Calculated properties

formula	space group	case	method	theoretical Eg (direct) [eV]	observed
HInO2	Pmn21	+1.5% [001] uniaxial strain	DFT (PBEsol)	1.897	HInO2 (Pmn21): optical gap 3.7 eV (at an unstated temperature, by diffuse reflectance, on a powder)
ZrSnS4	-	2D form	MS2	1.372	-
titanium dioxide (TiO2)	Pnma	-	DFT (PBE)	3.140	TiO2 (anatase, I41/amd): smallest direct gap 3.5 eV
cubic lead titanate	-	-	revTPSS	1.620	-
WO3	P4/nmm	-0.8% biaxial strain in the (001) plane	HSE06@PBE	2.247	unstrained WO3 (P21/c): smallest direct gap 3.5 eV (direct optical gap, photoelectrochemical)
HgMgS2	P3m1	+1% [0001] uniaxial strain	AM05	0.726	-
Lu2ZrN2S2	P-6m2	-	DFT (PBE)	1.210	-
CdHgZn2S4	P3m1	-	GW (G₀W₀@PBE)	1.484	-
LiF	Pm-3m	-	B3LYP	11.41	LiF (Fm-3m): band gap 13.6 eV (direct, at zone centre)
niobium pentoxide (Nb2O5)	Cmmm	-	GLLB-SC	4.207	Nb2O5 (orthorhombic, Pbam): band gap 3.5 eV
lead hafnate (PbHfO3)	I4/m	-	DFT (PBE)	2.339	PbHfO3 (perovskite, Pbam): band gap 3.4 eV (optical measurement)
MgI2O6	P21	applied [010]–[001] shear of +2.25%	HSE06@PBE	4.873	-
LaYO3	P3m1	-	DFT (r2SCAN)	4.894	-
zinc-blende aluminum nitride	-	-	GW (G₀W₀@PBEsol)	5.597	AlN (F-43m): smallest direct gap 5.93 eV (film, spectroscopic ellipsometry)
Cs2BrCl	P4/mmm	-	GW (G₀W₀@LDA)	7.023	-
GaAl3P3As	Cm	+2% biaxial strain in the (001) plane, other dimensions held	HSE06@PBE	2.416	-